Simulation summary

| Formula | Space group | System | Theory | Calculated band gap [eV] | lab value |
|---|---|---|---|---|---|
| (11-20)-oriented ordered CdSe0.5Te0.5 surface | P3m1, #156 | 4.5 Å thick | optB88-vdW | 2.15 | - |
| LiTlGe | P63mc | (10-10) surface, 3.9 Å film | DFT-PBEsol | 0.00 | - |
| (11-20)-oriented YScAlN3 surface | P3m1, #156 | 7.9 Å thick | DFT-PBEsol | 0.63 | - |
| Sc4YN5 | C2/m, #12 | - | hybrid DFT (HSE06) | 0.83 | - |
| CuAuIn2 | Cmmm, #65 | - | DFT-PBEsol | 0.00 | - |
| brookite (TiO2) | - | (010) surface, 13.9 Å thick | DFT-PBE | 2.25 | bulk TiO2 (brookite, Pbca): band gap = 3.0 eV |
| GaAlO3 | R3c | (11-20) surface, 7.3 Å film | HSE06@PBE | 3.96 | GaAlO3 (alloy, R-3c): band gap = 6.45 eV (film, XPS energy-loss onset) |
| B20 RuSi | - | - | DFT-PBE | 0.24 | band gap = 0.26 eV (electrical transport) |
| (111)-oriented Cs2SnI6 surface | Fm-3m, #225 | 13.9 Å thick | PBE0@PBE | 1.94 | - |
| CdCl2 | R-3m, #166 | nanosheet, N = 2 layers | HSE06@PBE | 5.05 | bulk CdCl2 (R-3m): band gap = 6.4 eV (single crystal, near-normal-incidence reflectance) |
| Si7C | P3m1, #156 | - | TPSS | 0.00 | - |
| Li2Zn2AsP | P-4m2, #115 | - | DFT-PBE | 0.95 | - |
| α-quartz SiO2 | P3121 | (0001) surface, 10.9 Å film | HSEsol | 5.34 | bulk SiO2 (hexagonal, P3121): band gap = 8.9 eV (direct) |
| (001)-oriented ordered PtGe0.5Si0.5 surface | P21/c, #14 | 11.0 Å thick | DFT-PBEsol | 0.00 | - |
| (110)-oriented TiTaSi4 surface | C2/m, #12 | 10.3 Å thick | DFT-PBE | 0.00 | - |
| HfGeO4 | C2/m, #12 | - | HSE06@PBE | 5.31 | - |
| V2RuCoGe2 | Pmn21, #31 | - | DFT (r2SCAN) | 0.00 | - |
| BiSb | R3m | (11-20) surface, 6.7 Å film | rSCAN | 0.29 | - |
| KSnAs | P63mc | (10-10) surface, 7.1 Å film | HSEsol | 0.74 | bulk KSnAs (P63mc): optical gap = 0.65 eV (from a Tauc plot for an indirect gap, at an unstated temperature, by diffuse reflectance) |
| BiSbS3 | R3m | sheet, 1 layer | HSE06@PBE | 1.43 | - |
| Cd2HgZn2Te5 | Cm, #8 | - | PW91 | 0.44 | - |
| (110)-oriented beta-Y2Si2O7 surface | C2/m, #12 | 16.1 Å thick | HSE06@PBE | 5.98 | - |
| (010)-oriented In2GaP3 surface | Imm2, #44 | 18.2 Å thick | HSE06@PBE | 1.82 | - |
| LaSi2NbO8 | I-4m2, #119 | - | WC | 2.28 | - |